Relaxed structures from a DFT study of Au on As's site in As2Se3 (P21/c)

They can include metastable forms and reference structures, such as a clean host or a free molecule. Learned potentials proposed many of the starting structures, and made any amorphous part.

A periodic cell (As23AuSe36, net moment 2 μB), relaxed in DD-RSH-CAM with forces of up to 0.14 eV/Å left:
60
Lattice="0 9.9959 0 0.1042 0 12.0943 12.9675 0 0.0064" pbc="T T T"
As 12.393 6.745 0.078
As 3.747 6.765 0.128
As 8.079 6.773 0.132
Se 0.035 8.778 1.143
Se 4.398 8.802 1.176
Se 8.734 8.802 1.182
Se 1.986 2.027 1.367
Se 10.498 2.041 1.446
Se 6.219 2.005 1.502
Se 2.212 5.94 1.808
Se 6.557 5.941 1.829
Se 10.847 5.913 1.76
As 1.617 8.045 2.808
As 5.964 8.033 2.837
As 10.294 7.991 2.829
As 0.531 2.722 3.196
As 4.859 3.015 3.232
As 9.349 3.059 3.294
Se 12.87 0.628 4.045
Se 4.278 0.907 4.218
Se 8.814 1.004 4.377
Se 11.232 3.861 4.545
Se 0.268 7.013 4.539
Se 8.909 6.979 4.547
Se 4.592 7.028 4.563
Se 2.037 3.717 4.809
Se 6.426 3.786 4.881
As 2.744 1.721 5.9
As 7.12 1.76 5.922
Au 12.257 1.965 6.034
As 1.622 8.226 6.16
As 5.985 8.204 6.183
As 10.312 8.162 6.152
Se 10.956 6.1 7.177
Se 2.294 6.184 7.198
Se 6.619 6.167 7.233
Se 4.093 2.953 7.509
Se 8.436 2.947 7.58
Se 0.073 9.026 7.839
Se 4.457 9.042 7.872
Se 8.81 9.006 7.861
Se 12.752 3.351 7.96
As 12.508 6.901 8.843
As 3.852 6.949 8.872
As 8.196 6.928 8.884
As 2.707 2.013 9.267
As 7.005 1.977 9.269
As 11.299 2.145 9.354
Se 2.24 4.112 10.317
Se 6.434 4.068 10.284
Se 10.616 4.167 10.435
Se 11.133 7.947 10.556
Se 2.475 7.957 10.596
Se 6.814 7.953 10.595
Se 4.287 1.214 10.918
Se 8.538 1.206 10.952
Se 12.877 1.286 10.972
As 4.934 3.239 12.005
As 9.093 3.244 12.049
As 0.666 3.299 11.965
